Simulation summary

When HfSeTe (space group No. 156) (+2% (0001) biaxial strain) is calculated with SCAN+rVV10, the computed E$_{gap}$ is 0.21 eV.

When Zn$_{2}$CuHf (space group No. 216) is calculated with rSCAN, the volume is 14.9 Å3/atom.

When delafossite copper aluminum dioxide (space group No. 166) is calculated with DFT-PBEsol, the G$_{H}$ is 82.47 GPa, the E$_{Hill}$ is 215.0 GPa, the elastic stiffness coefficient c$_{11}$ is 301.7 GPa, the elastic stiffness coefficient c$_{12}$ is 77.08 GPa, the elastic stiffness coefficient c$_{13}$ is 94.56 GPa and the elastic stiffness coefficient c$_{33}$ is 581.0 GPa.

We ran LDA (VWN) on HfPdCuIn (space group F-43m) and found that its electronic density of states near the Fermi level (within about 0.2 eV) is 0.394 states/eV per atom and its mean magnitude of the group velocity on the Fermi surface is 5.146 10⁵ m/s.

Experimentally, ZnTe (F-43m) has a volume of 28.22 Å³/atom (diffraction). We ran DFT (LDA) on zinc telluride (ZnTe) (space group No. 194) and found that its volume is 22.5 Å3/atom.

When YLu$_{5}$O$_{9}$ (space group No. 157) is calculated with DFT-r2SCAN (remark: without LO-TO splitting), the highest-frequency Γ mode without LO–TO splitting is 592 cm^-1.

When ordered Mg$_{0.125}$Zn$_{0.875}$O (space group No. 156) (+3% (0001) biaxial strain) is calculated with DFT-r2SCAN, the static dielectric constant ε$_{0}$ is 9.2.

We ran DFT-PBEsol on Rh$_{9}$V$_{2}$Hf (space group No. 164) (+1.6% (0001) biaxial strain) and found that its lowest zone-centre optic mode frequency (negative when imaginary) is 81.39 cm^-1.

When MnLa$_{2}$O$_{2}$ (space group No. 139) is calculated with DFT-PBEsol (remark: not the ground state; without LO-TO splitting), the highest-frequency Γ mode without LO–TO splitting is 401 cm^-1.

We ran DFT-r2SCAN on GaZn$_{2}$SrGe (space group No. 44) and found that its electron-phonon coupling strength λ is 0.325 and its electron mean free path (EMFP) at room temperature is 13.23 nm.

We ran DFT (LDA) on NbCrVC$_{3}$ (space group No. 5) and found that its computed E$_{gap}$ is 0.00 eV.

When PdSr$_{3}$Ba (space group No. 107) is calculated with PET-OMat-S (machine-learned potential), the elastic stiffness coefficient c$_{44}$ is 6.50 GPa, the Poisson's ratio (Voigt–Reuss–Hill average) is 0.254, the longitudinal sound velocity v$_{l}$ (polycrystalline) is 2.639 km s⁻¹, the aggregate shear-wave velocity V$_{S}$ is 1.515 km s⁻¹ and the Debye temperature Θ$_{D}$ from the average sound velocity is 137.5 K.

We ran DFT (LDA) on Al$_{5}$PBi$_{2}$Sb$_{2}$ (space group No. 44) and found that its directionally averaged hole effective mass (harmonic mean) is 0.142 m_e.

We ran DFT-HSE06 on Pd$_{2}$B (space group No. 58) and found that its lowest zone-centre optic mode frequency (negative when imaginary) is 99.01 cm^-1.

We ran DFT-HSE06 on Ga$_{3}$CuAs$_{2}$Te$_{2}$ (space group No. 115) (+1% biaxial strain in (110), no Poisson relaxation) and found that its computed E$_{g}$ (direct) is 0.817 eV.

When Sn$_{2}$SrN$_{2}$ (space group No. 166) (lattice fixed to that of CaSn$_{2}$N$_{2}$) is calculated with r2SCANh, the computed E$_{g}$ (direct) is 1.905 eV.

We ran DFT (LDA) on MoSi2-type Ti2Pd (space group I4/mmm) and found that its enthalpy of formation is -0.47 eV/atom.

We ran DFT-PBEsol on HfZrGeN (space group P-6m2) and found that its volume is 15.2 Å3/atom.

When Zr8SeS3 (space group Imm2) is calculated with PET-MAD-S 1.6 (machine-learned potential), the enthalpy of formation is -1.18 eV/atom.

We ran rev-vdW-DF2 on CsIBr2 (space group P63/mmc) and found that its volume is 61.0 Å3/atom.

We ran TM on InKC$_{2}$O$_{6}$ (space group No. 148) (+1.6% biaxial strain in (0001), no Poisson relaxation) and found that its computed E$_{gap}$ is 3.50 eV.

When InAuNiPd (space group No. 47) (-3% biaxial strain in (001), no Poisson relaxation) is calculated with rev-vdW-DF2, the electronic density of states near the Fermi level (within about 0.2 eV) is 0.260 states/eV per atom, the strain energy E$_{s}$ is 33.57 meV per atom and the mean in-plane stress σ$_{∥}$ (positive = tensile) is -12.28 GPa.

We ran DFT-PBEsol on ordered ZnS$_{0.25}$Se$_{0.75}$ (space group No. 8) and found that its static dielectric constant ε$_{0}$ is 10.0.

We ran SG4 on SnIn$_{2}$Au$_{2}$Sb (space group No. 160) and found that its enthalpy of formation is -0.15 eV/atom.